Calculated properties

## V4Au2CN [P-3m1]
HSE03 results
electronic density of states near the Fermi level (within about 0.4 eV): 0.515 states/eV per atom

## Ag1 Pd1 Sn4 (101) [P4/mmm, No. 123], thickness t = 11.4 Å
PET-MAD-S 1.6 (machine-learned potential) results
surface formation energy: 0.5 J/m²

## Sc3In [Pm-3m]
DFT-PBEsol results
a-axis length: 4.462 angstrom
experiment: a = 4.46 Å

## Ca2 Cd1 Pt2, (010)-oriented film, slab thickness of about 9 Å
DFT (r2SCAN) results
remark: doubtful
vacuum work function: 3.4 eV

## K1 Li1 Te2 Zn1 (100) [I-4m2, No. 119], thickness t = 8.7 Å
DFT (r2SCAN) results
surface formation energy: 0.3 J/m²

## ordered RuGe0.125Si0.875 [P4/mmm, No. 123]
MS-B86bl results
electronic density of states near the Fermi level (within about 0.4 eV): 0.151 states/eV per atom

## Bi3 Sb1 Te2 [C2/c, No. 15]
hybrid DFT (HSE06) results
remark: doubtful: it includes the strain energy of another functional's geometry
formation enthalpy: 0.0 eV atom⁻¹

## ordered Sn0.1875Ge0.4375Si0.375 [Cm, No. 8], aluminum replacing germanium (Al_Ge) (site 2 of 7), substitution level 1/14
DFT-PBEsol results
substitution energy: 0.4 eV

## Hf3 P1 Te3 (010) [P2_1/m, No. 11], thickness t = 3.8 Å
hybrid DFT (HSE06) results
remark: doubtful
EA: 4.1 eV

## B1 AlN, chromium replacing aluminum (Cr_Al), substitution level 1/27
DFT-PBEsol results
net spin magnetization integrated over the cell: 3 μ_B
max. atomic spin moment ms: 2.435 μ_B

## NbO [Pm-3m]
MN12-L results
electronic density of states near the Fermi level (within about 0.4 eV): 0.381 states/eV per atom

## Cs1 F6 Re1 [R-3, No. 148]
DFT (r2SCAN) results
volume: 19 Å^3/atom
experiment: volume 18.11 Å³/atom (diffraction)

## S1 Se5 Zr3 [P31m, No. 157], atomically thin sheet, 2 monolayers
HSE06+D3 results
theoretical Eg: 1.2 eV

## YFeGe2 [R-3m]
DFT (r2SCAN) results
remark: not the ground state; doubtful
formation enthalpy: -0.4 eV atom⁻¹

## Mg4CuO5 [I4/mmm], (110) surface, 8.4 Å film
hybrid DFT (HSE06) results
remark: doubtful
EA: 3.2 eV

## Fe1 Mg1 P2 Ru1 [I-4m2, No. 119], nickel replacing ruthenium (Ni_Ru), substitution level 1/5
DFT-PBEsol results
electronic density of states near the Fermi level (within about 0.4 eV): 0.517 states/eV per atom

## Ba3 Ga2 Pd2 (100) [Immm, No. 71], thickness t = 8.7 Å
PET-MAD-S 1.6 (machine-learned potential) results
surface formation energy: 0.7 J/m²

## NaPbIrH6 [F-43m], Bi substituting for Pb, 1 in 4
DFT (r2SCAN) results
theoretical width of the largest electronic gap close to EF: 2.231 eV
theoretical occupied-unoccupied gap: 0.000 eV

## Ag1 Ca2 Cl6 Li1 [R3, No. 146], neutral calcium vacancy defect (v_Ca) (site 2 of 2), 30 atoms per supercell
M08-HX results
remark: doubtful
theoretical width of the largest electronic gap close to EF: 3.302 eV
net spin magnetization integrated over the cell: 2 μ_B

## AuCu2SiS4 [I-42m], (100) surface, 10.7 Å film
DFT-PBEsol results
theoretical Eg: 0.0 eV

## B19 MoRh [Pmma], (001) surface, 19.1 Å film
DFT-PBEsol results
surface formation energy: 2.5 J/m²

## Zn2InPN4 [Pmn21], Fe substituting for Zn, 1 in 8
hybrid DFT (HSE06) results
theoretical width of the largest electronic gap close to EF: 2.019 eV
theoretical occupied-unoccupied gap: 2.019 eV
net spin magnetization integrated over the cell: 4 μ_B
max. atomic spin moment ms: 3.403 μ_B

## Ni1 Ta2 V3 [R-3m, No. 166], molybdenum replacing tantalum (Mo_Ta), substitution level 1/8
DFT (LDA) results
electronic density of states near the Fermi level (within about 0.4 eV): 1.145 states/eV per atom

## Au5 Cu7 [C2/m, No. 12]
r2SCAN+rVV10 results
electronic density of states near the Fermi level (within about 0.4 eV): 0.274 states/eV per atom